PBEsol run on Pb3HgSe3Te (space group R3m, rhombohedral) finished: average volume per atom = 28.0 Å3/atom
PBEsol run on YNiMnZn (space group R3m) finished: lowest optical-branch frequency at the BZ center (negative for an imaginary mode) = 92.54 cm-1
PBEsol run on Sc3PdGa2 (space group P4/mmm, tetragonal) finished: electronic DOS in a window of about ±0.2 eV centered on the Fermi energy = 0.457 states/eV per atom, G_VRH = 39.34 GPa, Hill-averaged Young's modulus = 103.9 GPa, second-order elastic constant C11 = 123.2 GPa, second-order elastic constant C12 = 87.49 GPa, second-order elastic constant C13 = 82.31 GPa
PBEsol run on MgZn4S4Te (space group R3m) finished: lowest optical-branch frequency at the BZ center (negative for an imaginary mode) = 36.77 cm-1
PET-MAD-S 1.6+D3(BJ) (machine-learned potential) run on Zn6Te5S (space group Cm, monoclinic), biaxially strained by +2% in the (001) plane, cell otherwise fixed finished: lowest optical-branch frequency at the BZ center (negative for an imaginary mode) = 40.51 cm-1
HSE06 run on Cs2SF4Cl2 (space group I4/m, tetragonal), constrained to the Cs2SeF4Cl2 lattice finished: computed VBM–CBM gap = 3.08 eV
LDA run on V3Re5 (space group P4/mmm, tetragonal) finished: ΔH_f = -0.21 eV atom⁻¹
HSE06 run on hexagonal cesium trichlorovanadate(II) (space group P6_3/mmc, hexagonal) (remark: not the ground state) finished: largest single-site spin moment (m_max) = 2.643 Bohr magnetons; vs expt.: ordered moment = 1.97 μB (for V, extrapolated to 0 K, by neutron scattering)
r2SCAN run on Cd6S3Se2Te (space group P3m1, trigonal) finished: conduction-band effective mass = 0.11 mₑ
HISS run on ZrRuCoGa (space group F-43m, cubic) finished: average volume per atom = 14.2 Å3/atom
LDA run on V3Al (space group P4/mmm, tetragonal), -2.4% equibiaxial strain in (100) finished: electronic DOS in a window of about ±0.2 eV centered on the Fermi energy = 0.810 states/eV per atom, mean Fermi velocity ⟨v_F⟩ = 2.548 10⁵ m/s
WC run on Ti3In (space group Fmmm, orthorhombic) finished: average volume per atom = 17.4 Å3/atom
MACE-MPA-0 (machine-learned potential) run on GaIn3BAs5 (space group Cm, monoclinic) finished: G_VRH = 23.83 GPa, Hill-averaged Young's modulus = 63.06 GPa, largest normal-mode wavenumber at the simulation cell's Brillouin-zone center = 437.0 cm-1, mixing energy relative to GaB4As5 and GaIn4As5 in the Cm structure = 106.9 meV atom⁻¹, Voigt-Reuss-Hill Poisson ratio ν_VRH = 0.323, H_V (empirical estimate) = 3.599 GPa
PET-OMat-S (machine-learned potential) run on NbMo2W (space group Ama2, orthorhombic) finished: compression modulus = 231 GPa
PBEsol run on La4S2TeSeH4 (space group C2/m, monoclinic) finished: static ε_r = 15.1
PBEsol run on LaGaZn (space group C2/m, monoclinic) finished: electronic DOS in a window of about ±0.2 eV centered on the Fermi energy = 0.499 states/eV per atom, G_VRH = 42.89 GPa, Hill-averaged Young's modulus = 104.7 GPa, unscreened plasma energy averaged over polarisation directions = 2.485 eV, (ρλ)_avg over directions = 31.95 10⁻¹⁶ Ω m², Voigt-Reuss-Hill Poisson ratio ν_VRH = 0.221
PET-OMat-S (machine-learned potential) run on Hg5S2SeTe2 (space group C2/m, monoclinic), constrained to the Sn5S2SeTe2 lattice finished: lowest optical-branch frequency at the BZ center (negative for an imaginary mode) = -81.19 cm-1
HSE06 run on GePb2Te3 (space group P-3m1), at 6 GPa finished: unit cell dimension a = 4.300 Å, lattice constant c = 10.70 Å, density = 8.428 g/cm^3, nearest-neighbor distance averaged over all atoms = 3.023 Å, shortest Pb–neighbor distance in the first coordination shell = 3.124 Å, distance from lead to the furthest atom in its first coordination sphere = 3.135 Å
r2SCAN run on Mg2Hg3Se3Te2 (space group R3m, rhombohedral), biaxially strained by +3% in the (0001) plane, cell otherwise fixed finished: lowest optical-branch frequency at the BZ center (negative for an imaginary mode) = 17.77 cm-1
PBEsol run on CuCdAs (space group P6_3mc, hexagonal) (remark: without LO-TO splitting) finished: highest phonon wavenumber at q = 0 (without LO–TO splitting) = 205 cm-1
PET-OMat-S (machine-learned potential) run on KPt2Se3 (space group R-3m, rhombohedral) finished: ΔH_f = -0.65 eV atom⁻¹
r2SCAN run on LuBO3 (space group Pmmn) finished: compression modulus = 153 GPa
PBEsol run on ordered Si0.75Ge0.25 (space group C2/m, monoclinic) finished: density = 3.159 g/cm^3, nearest-neighbor distance averaged over all atoms = 2.358 Å, unit cell dimension a = 14.41 Å, lattice parameter b = 3.864 Å, lattice constant c = 6.687 Å, cell angle beta (conventional cell) = 117.6 deg
HSE06+D3(BJ) run on YBr2Cl (space group P1, triclinic) finished: ΔH_f = -2.42 eV atom⁻¹
PBEsol run on Nb2Ru5Ir (space group Amm2, orthorhombic) finished: lowest optical-branch frequency at the BZ center (negative for an imaginary mode) = 41.10 cm-1
PBEsol run on MgTe (space group Fm-3m), +4.5% biaxial strain in the (111) plane (remark: without LO-TO splitting) finished: highest phonon wavenumber at q = 0 (without LO–TO splitting) = 124 cm-1; vs expt.: unstrained MgTe (phase not stated): zone-centre TO phonon = 235 cm⁻¹ (300 K, Raman spectroscopy)
PBEsol run on ordered K1.75Na0.25Se (space group P-43m, cubic) finished: average volume per atom = 35.5 Å3/atom
EAM (force field) run on ZrNi4Ag (space group F-43m, cubic), +2.4% equibiaxial strain in (001) finished: average volume per atom = 13.6 Å3/atom
r2SCAN+SOC run on ScCo2Hf (space group Fm-3m, cubic) finished: electronic DOS in a window of about ±0.2 eV centered on the Fermi energy = 0.364 states/eV per atom, largest single-site spin moment (m_max) = 1.123 Bohr magnetons, magnitude of the largest atomic orbital magnetic moment = 0.044 Bohr magnetons
PBEsol run on β-NiMn, uniaxial strain ∥ [111]: +1.5% finished: electronic DOS in a window of about ±0.2 eV centered on the Fermi energy = 0.787 states/eV per atom, mean Fermi velocity ⟨v_F⟩ = 3.235 10⁵ m/s, spin polarization around the Fermi energy = -64.88 %, largest single-site spin moment (m_max) = 3.434 Bohr magnetons, E_strained − E_unstrained = 2.294 meV atom⁻¹, σ_uniaxial (tensile > 0) = 4.057 GPa
SevenNet-0 (machine-learned potential) run on ScMnCo4 (space group F-43m, cubic) finished: ΔH_f = -0.15 eV atom⁻¹
vdW-DF3-opt2 run on 1T-platinum disulphide, [1-100]–[0001] shear strain: +2.25% (remark: doubtful: it relaxed to a cell whose proportions differ from the given one's by over 8%) finished: E_strained − E_unstrained = 1.112 meV atom⁻¹, shear component of the stress tensor = 0.872 GPa